DFT results

DFT-r2SCAN predicts that ScZrPTe (R3m) has a total solar absorptance of an opaque surface of 52 %, a VLT (10 nm film) of 38 %, a hyperbolic bandwidth of 0.00 eV and an average interband ε₂ between 800 and 2500 nm of 30.
DFT-HSE06 gives double perovskite Ca2FeReO6 a size of the largest magnetic moment inside any iron atomic sphere of 3.45 μ_B and a size of the largest magnetic moment inside any rhenium atomic sphere of 0.44 μ_B. In the lab, it shows an ordered moment of 4.2 μB (monoclinic double perovskite, low-temperature phase 2, for Fe, 2 K, neutron powder diffraction) and an ordered moment of -0.81 μB (monoclinic double perovskite, low-temperature phase 1, for Re, 2 K, neutron powder diffraction).
DFT-r2SCAN predicts that Zr8C3N2 (C2/m) has an interband contribution to ε_2 at 0.5 eV of 40, an interband contribution to ε_2 at 0.75 eV of 32, an interband contribution to ε_2 at 1 eV of 28, an interband contribution to ε_2 at 1.25 eV of 23, an interband contribution to ε_2 at 1.5 eV of 23 and an interband contribution to ε_2 at 2 eV of 17.
r2SCAN+rVV10 predicts that Li2Pb3Br8 (C2/m) has an electron density-of-states effective mass of 0.76 m_0, an effective density of states in the conduction band at 300 K of 1.7e+19 per cm³, an energy separation between the two lowest conduction bands of 0.55 eV, a hole effective mass of 1.3 m_0, a hole DOS effective mass of 1.6 m_0 and a 300 K effective density of valence-band states N_V of 5.2e+19 per cm³.
r2SCAN+rVV10 gives Ca2InAlSe5 (Cmc21) an effective mass of holes in the c direction of 0.81 m_0, an effective mass of holes in the a direction of 1.6 m_0 and a hole effective mass along the b axis of 5.1 m_0.
r2SCAN+rVV10 gives K3Y3SnS8 (R-3m) a V_zz(Sn) of -0.75 ×10²¹ V/m² and a tin electric field gradient (EFG) asymmetry parameter of 0.00.
DFT-r2SCAN predicts that Pd2PtAu8 (C2/m) has an enthalpy of formation of -0.05 eV atom⁻¹.
DFT-r2SCAN gives Pt2MnIn (Pmmn) a total magnetic moment per atom of 0.00 μB per atom.
DFT-r2SCAN predicts that La2NiGa3 (Cm) has a real permittivity ε′ at 633 nm of 4.2 and an ε_2 at 633 nm of 23.
DFT-r2SCAN predicts that LaAg3Ga2 (C2/m) has a V/N of 20.7 A^3/atom.
DFT-r2SCAN gives Sc2HfIr3 (Cmmm) an optical absorption per unit volume of a small spherical particle in water between 400 and 700 nm of 17 μm²/μm³ and an optical absorption per unit volume of a small spherical particle in water between 700 and 1350 nm of 4.0 μm²/μm³.
DFT-r2SCAN gives YAu8Ga2 (C2/m) a V_zz(Y) of -4.04 ×10²¹ V/m², an yttrium electric field gradient (EFG) asymmetry parameter of 0.65, a V_zz(Ga) of -3.18 ×10²¹ V/m², a gallium electric field gradient (EFG) asymmetry parameter of 0.83, a Ga quadrupolar coupling magnitude of 13.2 MHz and a highest Ga NQR frequency of 7.30 MHz.